Compound	Space group	lab value	Functional	Volume [Å³/atom]
In$_{5}$PtIr$_{4}$	P4/mmm	-	r2SCAN	16.9
orthorhombic Ho3NiGe2	Pnma	-	r2SCAN	21.7
In$_{3}$Ag$_{3}$Mg	R$\bar{3}$	-	r2SCAN	22.2
GaZn$_{2}$Ti$_{9}$	P4/mmm	-	r2SCAN	16.1
Eu$_{2}$HI$_{2}$F	P$\bar{4}$m2	-	r2SCAN+rVV10	25.2
C$_{6}$H$_{18}$N$_{2}$O$_{6}$S$_{2}$Zn	C2/c	volume 9.85 Å³/atom (296 K, diffraction)	r2SCAN+rVV10	9.3
Mo$_{14}$VTa	Cmmm	-	r2SCAN	15.6
Y$_{5}$PTe$_{5}$	C2/m	-	r2SCAN+rVV10	29.9
Al$_{2}$Pd$_{3}$Sr$_{3}$	Pnma	-	r2SCAN	25.1
Ga$_{3}$PtY$_{4}$	Pmm2	-	r2SCAN	23.4
C$_{23}$H$_{13}$Cl$_{2}$NO	P$\bar{1}$	-	r2SCAN+rVV10	10.2
Cu$_{4}$Pd$_{7}$Mg	P$\bar{1}$	-	r2SCAN	14.0
TaLi$_{4}$NaO$_{5}$	C2/m	-	r2SCAN	10.4
TaMn4Ru	F-43m	-	r2SCAN	13.4
IrPuH$_{3}$	P$\bar{1}$	-	r2SCAN	10.8
β-MnNa$_{2}$P$_{2}$O$_{7}$	-	-	r2SCAN+U	12.6
3R-CaSi2	R-3m	CaSi2 (P-3m1): volume 22.25 Å³/atom (diffraction)	r2SCAN	22.4
HfTlLiF$_{6}$	P$\bar{3}$1c	-	r2SCAN	16.9
CaAg2TeSe4	Imma	-	r2SCAN	23.9
Pd2P	Pnma	-	r2SCAN	14.6
AlZnTi$_{4}$C$_{2}$	P$\bar{6}$m2	-	r2SCAN	13.8
PaHCl2	P63/mmc	-	r2SCAN+rVV10	20.8
AcBaCsBr$_{6}$	P$\bar{3}$1c	-	r2SCAN+rVV10	46.1
Al$_{4}$Cu$_{2}$LaSi	Pmm2	-	r2SCAN	17.7